Ba2O8SrV2 in R-3m was studied in GGA-PBE, where its density equals 4.78 g/cc, its energy relative to the most stable decomposition products equals 13 meV per atom and its E_coh equals 6.04 eV per atom. silicon carbide (SiC) in R-3m was studied in GGA-PBE, where its E_f equals -0.03 eV per atom. Experimentally, SiC (β, F-43m) has a formation enthalpy of -65 kJ/mol (298.15 K). tin monoselenide (SnSe) in P-3m1 (spin-unpolarized) was studied in GGA-PBE, where its cell volume per atom equals 35.7 A^3/atom. In experiments on SnSe (Fm-3m), the volume is 27.27 Å³/atom (diffraction). potassium dithioferrate (KFeS2) in I-42d was studied in GGA-PBE, where its largest site-resolved magnetic moment equals 2.92 μB, its magnetisation μ0M equals 0.00 T and its energy advantage of parallel spin alignment over the best alternative arrangement equals -404.5 meV per magnetic atom. Measurements on KFeS2 (phase not stated) find an ordered moment of 2.37 μB (single crystal, for Fe, 77 K, neutron diffraction).